Simulation summary

According to DFT (PBEsol), orthorhombic ordered ZnSe0.6Te0.4 in Imm2 (uniaxial strain ε = +1% along [001]) has a cell volume per atom of 24.4 Å³ per atom. At the DFT (PBE) level, cubic ReSTe in F-43m (under biaxial strain of -0.75% in the (001) plane) shows a cell volume per atom of 21.8 Å³ per atom. Experimentally, unstrained ReSTe (F-43m) has a volume of 21.11 Å³/atom (296 K, diffraction). At the DFT-LDA level, tetragonal LaNiSi in I4_1md ((001) in-plane biaxial strain of -3%, no out-of-plane cell relaxation) shows an average nearest-neighbour interatomic distance of 2.518 Å, a shortest Ni–neighbor distance in the first coordination shell of 2.285 Å and a longest Ni–neighbour distance in the first coordination sphere of 2.294 Å. At the PW91 level, trigonal In4SbAlN6 in P3m1 (remark: doubtful: it includes the strain energy of another functional's geometry) shows an E_form of 0.05 eV atom⁻¹. At the DFT-LDA level, cubic barium stannate shows a shear modulus (VRH average) of 105.0 GPa, an isotropic Young's modulus in the Voigt–Reuss–Hill (VRH) scheme of 260.4 GPa, an elastic tensor component C11 of 308.6 GPa, an elastic tensor component C12 of 95.52 GPa and an elastic tensor component C44 of 104.0 GPa. Experimentally, it has a shear modulus of 99.9 GPa (polycrystal, 95% dense, ultrasonic pulse-echo) and a Young's modulus of 244 GPa (ceramic, 298 K, 95% dense). According to DFT (PBEsol), SnSi11 in P-4m2 (+1% biaxial strain in the (001) plane) has a strain energy of 1.978 meV/atom and an average in-plane stress (σ_xx + σ_yy)/2 (tensile > 0) of 1.498 GPa. At the hybrid DFT (HSE06) level, a free-standing 2D crystal of IrNbS4 (in the TaNbS4 lattice) shows a conduction band minimum below the vacuum level of 4.54 eV. At the DFT (PBE) level, a free-standing 2D crystal of ScAsSe2Te (remark: doubtful) shows an ionization potential of 6.33 eV. According to PBE0@PBE, monoclinic zirconium dioxide in P2_1/c (under biaxial strain of +3% in the (001) plane) has a calculated minimum direct band gap of 6.199 eV. As measured, unstrained ZrO2 (monoclinic, P21/c) has a smallest direct gap of 5.3 eV (electron energy loss spectroscopy). According to DFT (PBEsol), hexagonal Ta2NbC3 in P-62c (remark: without LO-TO splitting) has a highest optical phonon frequency at Γ of 797 1/cm. At the PET-MAD-S 1.6 (machine-learned potential) level, orthorhombic TiTaNb2Co4 in Amm2 (uniaxial strain ε = -1.6% along [001]) shows a cell volume per atom of 13.6 Å³ per atom. According to DFT (PBEsol), Ge2In2STe4 in Cm (at 2 GPa) has a cell volume per atom of 25.9 Å³ per atom. At the DFT (PBE) level, MgSnN2 in P3m1 (-3% biaxial strain in the (0001) plane) shows a cell volume per atom of 13.8 Å³ per atom. At the PBE+D3(BJ) level, hexagonal InAs (indium arsenide) in P6_3mc (in the InSb lattice) (remark: doubtful) shows an elastic tensor component C44 of 17.68 GPa, a Hill-averaged Poisson ratio of 0.072, an isotropic aggregate V_P of 3.084 km/s, a speed of sound (shear waves, polycrystal) of 2.094 km/s and a Θ_D (elastic) of 207.7 K. In the lab, unstrained InAs (F-43m) shows a Poisson's ratio of 0.3, a longitudinal speed of sound of 4.35 km/s, a transverse speed of sound of 2.35 km/s and a Debye temperature of 249 K (bulk value). According to PW91, Mg4CdO5 in I4/mmm has a hole eff. mass (directional harmonic avg.) of 0.645 m_e. According to DFT (PBE), rhombohedral ordered GaP0.6As0.4 in R3m (under biaxial strain of -2.25% in the (0001) plane) has a cell volume per atom of 21.2 Å³ per atom. According to DFT (r2SCAN), trigonal SrMg2P2 in P-3m1 has a shear modulus (VRH average) of 45.22 GPa, an isotropic Young's modulus in the Voigt–Reuss–Hill (VRH) scheme of 108.0 GPa, an elastic tensor component C11 of 119.5 GPa, an elastic tensor component C12 of 34.21 GPa and an elastic tensor component C13 of 28.36 GPa. At the GFN1-xTB (tight binding) level, monoclinic ordered Si0.5Ge0.375Sn0.125 in Pm (under biaxial strain of +1.5% in the (100) plane) shows a strain energy of 5.035 meV/atom and an average in-plane stress (σ_xx + σ_yy)/2 (tensile > 0) of 2.221 GPa. According to DFT (PBEsol), cubic perovskite sodium tantalate (under biaxial strain of +1% in the (001) plane) (remark: doubtful) has an electron effective mass of 0.39 m_e. According to DFT (PBEsol), GaAlN2 in Cm has a calculated minimum direct band gap of 2.908 eV. At the DFT (PBEsol) level, tetragonal NiAl7 in I4/mmm (under biaxial strain of +2.4% in the (001) plane) (remark: doubtful) shows a strain energy of 11.94 meV/atom. According to PBE+D3(BJ), trigonal ScTaO2Te2 in P3m1 has a calculated E_g of 0.00 eV. At the DFT (PBE) level, a free-standing 2D crystal of ordered ZrS1.5Se0.5 shows a conduction band minimum below the vacuum level of 5.27 eV. According to PBE+D3(BJ), GaAs (gallium arsenide) (uniaxial [110] strain of +1.6%, laterally clamped) has a strain energy of 2.358 meV/atom and a uniaxial normal stress (compression negative) of 2.013 GPa.